{"formula": "VSnSe4", "case": "two-dimensional structure, uniaxial ΔL/L_0 = +1% along the in-plane direction orthogonal to a shortest lattice vector", "xc": "PET-OMat-S (machine-learned potential)", "strain energy per atom [meV atom⁻¹]": 0.639, "σ_2D (uniaxial, tensile positive) [N/m]": 0.506}
{"formula": "rhombohedral ZnGaPS", "sg": "No. 160", "case": "-1% isotropic strain within the (0001) plane", "xc": "PBEsol", "volume per atom [A^3/atom]": 19.4}
{"formula": "TaSiCSn", "sg": "P3m1", "case": "at 20 GPa", "xc": "SCAN", "density of states within about 0.4 eV of the Fermi energy [states/eV per atom]": 0.599}
{"formula": "WS3", "sg": "P6/mmm", "xc": "rVV10", "remark": "doubtful: it includes the strain energy of another functional's geometry", "relative total energy (P4/nmm phase taken as zero) [meV atom⁻¹]": 49.45}
{"formula": "CuMn2InTe4", "sg": "I-42m", "xc": "MACE-MPA-0 (machine-learned potential)", "bulk modulus B_0 [GPa]": 40}
{"formula": "cubic IrSe2", "sg": "No. 205", "lab value": "IrSe2 (Pnma): volume 19.35 Å³/atom (diffraction)", "xc": "LDA", "volume per atom [A^3/atom]": 17.7}
{"formula": "rhombohedral SbInSe2Te", "sg": "No. 160", "xc": "PBE+D3(BJ)", "mass per unit volume [g/cc]": 6.309, "mean distance to the closest neighbouring atom [Å]": 2.854, "lattice parameter a [Å]": 4.121, "unit-cell parameter c [Å]": 28.02, "mean In-site bond distance (CN = 6) [Å]": 2.898}
{"formula": "trigonal ordered Ga0.5Al0.5P", "sg": "No. 156", "case": "+1.2% isotropic strain within the (11-20) plane", "xc": "GFN1-xTB (tight binding)", "strain energy per atom [meV atom⁻¹]": 2.767, "average in-plane normal stress (+ tensile, − compressive) [GPa]": 1.670}
{"formula": "orthorhombic MgSiP2", "sg": "No. 33", "lab value": "MgSiP2 (chalcopyrite, I-42d): band gap 2.34 eV (UV-vis-NIR transmittance)", "xc": "PBE+D3", "calculated VBM–CBM gap [eV]": 1.85}
{"formula": "monoclinic Ti2RuAlO6", "sg": "No. 12", "case": "at 12 gigapascals", "xc": "PBEsol", "remark": "doubtful", "max. atomic spin moment m_s [Bohr magnetons]": 0.852}
{"formula": "EuGe2-type CaSi2", "sg": "No. 164", "case": "-2.25% biaxial (11-20) strain at constant perpendicular cell length", "lab value": "unstrained CaSi2 (Cc type, tetragonal): band gap 0 eV (a metal, no gap)", "xc": "PBEsol", "calculated VBM–CBM gap [eV]": 0.00}
{"formula": "NdCoGa4", "sg": "Cmcm", "xc": "PBE", "enthalpy of formation [eV atom⁻¹]": -0.50}
{"formula": "orthorhombic LiTaO3", "sg": "No. 62", "lab value": "LiTaO3 (R3c): smallest direct gap 4.9 eV (298 K)", "xc": "PBE", "calculated minimum direct energy gap [eV]": 2.494}
{"formula": "tetragonal BaPd2PSb", "sg": "No. 99", "case": "-2% isotropic strain within the (001) plane", "xc": "MACE-MPA-0 (machine-learned potential)", "strain energy per atom [meV atom⁻¹]": 3.160, "average in-plane normal stress (+ tensile, − compressive) [GPa]": -1.132}
{"formula": "orthorhombic SiO2", "sg": "No. 19", "lab value": "volume 15.57 Å³/atom (diffraction)", "xc": "rigid-ion Morse (force field)", "volume per atom [A^3/atom]": 13.3}
{"formula": "rhombohedral MoHf3N4", "sg": "No. 166", "case": "at 1.5 gigapascals", "xc": "PBEsol", "density of states within about 0.2 eV of the Fermi energy [states/eV per atom]": 0.405}
{"formula": "double perovskite Cs2AgAsCl6", "xc": "PBE", "volume per atom [A^3/atom]": 29.5}
{"formula": "monoclinic RuSb4", "sg": "No. 14", "xc": "r2SCAN", "mass per unit volume [g/cc]": 7.679, "mean distance to the closest neighbouring atom [Å]": 2.681, "lattice parameter a [Å]": 5.699, "lattice constant b [Å]": 5.656, "unit-cell parameter c [Å]": 8.025, "β (conventional cell) [°]": 100.5}
{"formula": "rhombohedral CoNi4Si10", "sg": "No. 166", "xc": "PBE", "density of states within about 0.4 eV of the Fermi energy [states/eV per atom]": 0.238}
{"formula": "monoclinic SnCl4", "sg": "No. 13", "xc": "vdW-DF-cx", "volume per atom [A^3/atom]": 26.9}
{"formula": "cubic PtO2", "sg": "No. 225", "lab value": "PtO2 (phase not stated): formation enthalpy -134 kJ/mol (298 K)", "xc": "SevenNet-l3i5 (machine-learned potential)", "enthalpy of formation [eV atom⁻¹]": -0.05}
{"formula": "TaNbO5", "sg": "P21/m", "xc": "PBEsol", "d_min(Ta–first shell) [Å]": 1.875, "first-shell Ta bond distance (max.) [Å]": 2.194}
{"formula": "cubic MgTiO3", "sg": "No. 221", "lab value": "MgTiO3 (R-3): volume 10.25 Å³/atom (diffraction)", "xc": "SevenNet-l3i5+D3(BJ) (machine-learned potential)", "volume per atom [A^3/atom]": 11.1}
{"formula": "monoclinic Sn3CdZnSe5", "sg": "No. 8", "xc": "PET-MAD-S 1.6 (machine-learned potential)", "enthalpy of formation [eV atom⁻¹]": -0.48}
{"formula": "6H-SiC", "sg": "P63mc", "case": "started as P63mc", "lab value": "formation enthalpy -65.2 kJ/mol (6H, 298 K)", "xc": "SevenNet-l3i5 (machine-learned potential)", "enthalpy of formation [eV atom⁻¹]": -0.27}
{"formula": "trigonal Al2NP", "sg": "No. 156", "xc": "RPBE", "min. optical phonon freq. at Γ (imag. as negative) [cm^-1]": 146.0}
{"formula": "monoclinic Pt3NiGeSi3", "sg": "No. 6", "case": "+1.6% biaxial (001) strain at constant perpendicular cell length", "xc": "MACE-MPA-0 (machine-learned potential)", "strain energy per atom [meV atom⁻¹]": 8.255, "average in-plane normal stress (+ tensile, − compressive) [GPa]": 5.278}
{"formula": "HfTiO4", "sg": "R-3m", "case": "on the lattice of HfZrO4", "xc": "PBE", "calculated minimum direct energy gap [eV]": 1.592}
{"formula": "cubic perovskite SrTiO3", "lab value": "bulk modulus 177 GPa (cubic perovskite, 298 K)", "xc": "revTPSS", "bulk modulus B_0 [GPa]": 179}
{"formula": "Mg3Zn2O5", "sg": "I4/mmm", "case": "at 10 GPa", "xc": "LDA", "volume per atom [A^3/atom]": 8.8}
{"formula": "tetragonal NbAs2", "sg": "No. 139", "xc": "LDA", "density of states within about 0.2 eV of the Fermi energy [states/eV per atom]": 0.469, "mean carrier speed at the Fermi energy [10⁵ m/s]": 8.147}
{"formula": "rhombohedral NaNbO3", "sg": "No. 161", "lab value": "NaNbO3 (Pbcm): band gap 3.26 eV", "xc": "vdW-DF-cx", "calculated VBM–CBM gap [eV]": 2.40}